Crystal, Symmetry, Functional, Remark, Result, expt.
YSiI, P-3m1, DFT (PBE), -, magnetic moment per atom 0.00 μB per atom, -
La3TaSb5, P63/mcm, r2SCAN+rVV10, -, magnetic moment per atom 0.00 μB per atom, -
beta-GaS, P63/mmc, HSE06 hybrid DFT, -, calculated Eg (direct) 2.86 eV, smallest direct gap = 2.92 eV (modulated reflectance at room temperature)
Al2SrSb2O7, "R32, no. 155", r2SCAN meta-GGA, -, crystal density 4.26 g/cm^3; E_hull (compound itself excluded from the hull) 25 meV/atom; atomisation energy per atom 5.36 eV atom⁻¹, -
antifluorite Li2S, Fm-3m, r2SCAN meta-GGA, -, crystal density 1.66 g/cm^3; atomisation energy per atom 3.55 eV atom⁻¹, "density = 1.66 g/cm³, cohesive energy = 250.8 kcal/mol (antifluorite)"
half-Heusler ZnLiP, -, r2SCAN+rVV10, -, heat of formation -0.64 eV atom⁻¹, -
NbBiSr2O6, "Pc, no. 7", HSE06 hybrid DFT, -, heat of formation -2.51 eV atom⁻¹, -
Zn6SiO8, "I-42m, no. 121", HSE06 hybrid DFT, -, calculated Eg 3.32 eV, -
ZnP2S3, "P-1, no. 2", "r2SCAN+rVV10 with independent particles and HSE06's gap, where absorption reaches 1 per μm", "by direct transitions alone, 0.07 eV above the indirect gap", photon energy at α = 1 × 10⁴ cm⁻¹ 1.66 eV, -
LaIr, Pnma, r2SCAN meta-GGA, -, magnetic moment per atom 0.00 μB per atom, -
Al3HfScC4, "P63mc, no. 186", "PBEsol, at 300 K with vibrations", -, PBEsol volume at 300 K including vibrational effects 11.81 Å³ per atom, -
Pb3GeO5, P21, "at 0 K, r2SCAN", -, largest component of the clamped Pockels tensor 1.50 pm/V; highest ratio of constant-strain n³r to relative permittivity along the field 0.89 pm/V; clamped (n³r)_max 16.6 pm/V, -
PtZrSi, "Pnma, no. 62", r2SCAN+D4, -, crystal density 10.72 g/cm^3; E_hull (compound itself excluded from the hull) -120 meV/atom; electronic DOS g(EF) 0.09 per eV per atom, -
half-Heusler IrHfSb, "F-43m, no. 216", r2SCAN meta-GGA, -, average volume per atom 20.8 Å³ per atom, -
InSb2S4Cl, C2/m, r2SCAN+rVV10, -, largest principal effective mass of holes 4.57 mₑ; energy separation between the highest and second-highest valence bands at the VBM k-point 0.28 eV; smallest vertical gap to the next band up among states near the conduction band edge 0.03 eV; smallest separation ΔE_min to the next band for near-edge hole states 0.07 eV; mean valence-band hole mass parallel to the layers 0.97 mₑ, -
CsIClF, "P21/m, no. 11", r2SCAN meta-GGA, -, magnetic moment per atom 0.00 μB per atom, -